Calculated properties

According to LDA+U, VO2 (Fm-3m) (on the lattice of CrO2) has a magnetization M of 0.3 Bohr magnetons per atom.
At the r2SCAN+rVV10 level, MnPdO4 (manganese palladium oxide) (P-1) shows a magnetization M of 0.0 Bohr magnetons per atom.
According to LDA, Co4GaAlSn2 (Pmmm) has a magnetization M of 0.2 Bohr magnetons per atom.
At the PBEsol+SOC level, SrFe2Sb2 (strontium iron antimonide) (P-3m1) shows a magnetization M of 1.0 Bohr magnetons per atom.
According to PBEsol+SOC, B2 cobalt monosilicide (+0.5% uniaxial strain along [001]) has a magnetization M of 0.2 Bohr magnetons per atom.
According to HSE06, TaMn3S8 (tantalum manganese sulfide) (R-3m) has a magnetization M of 0.8 Bohr magnetons per atom.
At the BLYP level, KLa2RuO6 (potassium lanthanum ruthenium oxide) (C2/m) (remark: not the ground state) shows a magnetization M of 0.3 Bohr magnetons per atom.
According to r2SCAN, CoMn intermetallic (P4/mmm) has a magnetization M of 0.7 Bohr magnetons per atom.
At the PBEsol level, Rb2VF4 (rubidium vanadium fluoride) (I4/mmm) (+0.5% biaxial strain in the (001) plane) shows a magnetization M of 0.0 Bohr magnetons per atom.
According to PBEsol+U, Cs2NiF5 (cesium nickel fluoride) (P4/mmm) (-2.4% uniaxial strain along [001]) has a magnetization M of 0.0 Bohr magnetons per atom.
According to HSE06+D3(BJ), TiSTe (P-6m2) (at 4.5 GPa) has a magnetization M of 0.1 Bohr magnetons per atom.
At the optB86b-vdW level, NbVCo2Sb2 (P-4m2) shows a magnetization M of 0.3 Bohr magnetons per atom.
At the r2SCAN level, MgFeNi2C (magnesium iron nickel carbide) (P4/mmm) (-1% uniaxial strain along [100]) shows a magnetization M of 0.4 Bohr magnetons per atom.
According to HSE06, NiGa2Se4 (nickel gallium selenide) (P-42m) has a magnetization M of 0.3 Bohr magnetons per atom.
At the PBEsol level, GdOBr (P4/nmm) shows a magnetization M of 2.3 Bohr magnetons per atom.
At the OFR2 level, cubic perovskite BaFeO3 (at 6 GPa) shows a magnetization M of 0.7 Bohr magnetons per atom. As measured, BaFeO3 (cubic perovskite, Pm-3m) at ambient pressure has a saturation moment per atom of 0.7 μB (powder, in a saturating field, magnetisation).
According to r2SCAN, Ag2ZnVTe4 (I-4) has a magnetization M of 0.1 Bohr magnetons per atom.
At the r2SCAN+rVV10 level, L21 Fe2MnGa (Fm-3m) (remark: not the ground state) shows a magnetization M of 2.0 Bohr magnetons per atom.
According to PBEsol+SOC, Mn2FeAl (P4/mmm) (on the lattice of Mn2FeGa) has a magnetization M of 1.4 Bohr magnetons per atom.
At the r2SCAN+rVV10 level, L12 CrPd3 (Pm-3m) (-1.5% uniaxial strain along [001], other dimensions held) shows a magnetization M of 0.0 Bohr magnetons per atom.
At the HISS level, Pt3Ni2Au (P4/mmm) (at 7.5 GPa) shows a magnetization M of 0.6 Bohr magnetons per atom.
At the WC level, PtNi5 (P-6m2) shows a magnetization M of 0.6 Bohr magnetons per atom.
According to r2SCAN, Rb2MnCl5Br (I4mm) has a magnetization M of 0.3 Bohr magnetons per atom.
According to r2SCAN, Sc6CoIr3Sn2 intermetallic (I4mm) has a magnetization M of 0.1 Bohr magnetons per atom.